C<sub>3</sub>H<sub>6</sub>N<sub>8</sub>O [No. 14], at 1 gigapascals | rVV10 | cell volume per atom: 9 Å3/atom; vs experiment: C3H6N8O (P21/c) at ambient pressure: volume = 9.62 Å³/atom (116 K, diffraction)
Sc<sub>2</sub>VAsO<sub>8</sub> [No. 82] | PBEsol | heat of formation: -2.6 eV/atom
HfIrPd [No. 63] | r2SCAN+rVV10 | heat of formation: -0.8 eV/atom
Sc<sub>4</sub>Ag<sub>2</sub>MgAl [No. 166], uniaxial [11-20] strain of +2.25% | PET-OMat-S (machine-learned potential) | cell volume per atom: 21 Å3/atom
WO<sub>3</sub> [No. 182] | SCAN | cell volume per atom: 12 Å3/atom; vs experiment: WO3 (P21/c): volume = 13.24 Å³/atom (diffraction)
Sc<sub>2</sub>Rh<sub>4</sub>Zn<sub>2</sub>B [No. 139] | r2SCAN | N(E) within ~0.2 eV of E<sub>F</sub>: 0.399 states/eV per atom
CrPO<sub>4</sub> [No. 63], at 15 gigapascals | HSE06 | computed band-gap energy: 3.9 eV
YBa2Ag3O6 [P4/mmm], at 12 GPa | optB88-vdW | N(E) within ~0.4 eV of E<sub>F</sub>: 0.101 states/eV per atom
CoC4N2H4Br2 [Cmmm] | PBEsol+DMFT | largest lasting magnetic moment of any d shell in the paramagnetic regime: 2.843 Bohr magnetons | max. instantaneous d moment: 2.879 Bohr magnetons
Zr5Ni2Pd [P-4m2] | GAM | cell volume per atom: 19 Å3/atom
Nb<sub>4</sub>Zn [No. 69], at the lattice parameters of Nb<sub>4</sub>Au | r2SCAN | N(E) within ~0.2 eV of E<sub>F</sub>: 0.907 states/eV per atom
Lu2TiNbO7 [Cmcm] | r2SCAN | magnetic moment: 0.1 Bohr magnetons per atom